formula, symmetry, case, theory, volume [Å³/atom], measured
K2Au2Zr2PN3, Fmm2, -, PET-OMAD-S (machine-learned potential), 23.8, -
Sn2Ge2SeTe3, Cm, +1.6% [001] uniaxial strain, PET-OMat-S (machine-learned potential), 29.8, -
TiVO4, P2, -, PET-OMat-S (machine-learned potential), 20.0, -
tetragonal HfO2, -, -, LAK, 11.3, HfO2 (P21/c): volume = 11.53 Å³/atom (diffraction)
IrPtPd2Si4, Pm, -, DFT-PBE, 15.0, -
CsPbBr3, I4/mcm, -, PET-MAD-S 1.6 (machine-learned potential), 40.6, CsPbBr3 (Pnma): volume = 39.83 Å³/atom (diffraction)
HfZr2TiO8, I-42m, +1.6% [001] uniaxial strain, DFT-PBE, 11.4, -
GeBi2Te4, R3m, -, rev-vdW-DF2, 32.6, GeBi2Te4 (R-3m): volume = 29.61 Å³/atom (diffraction)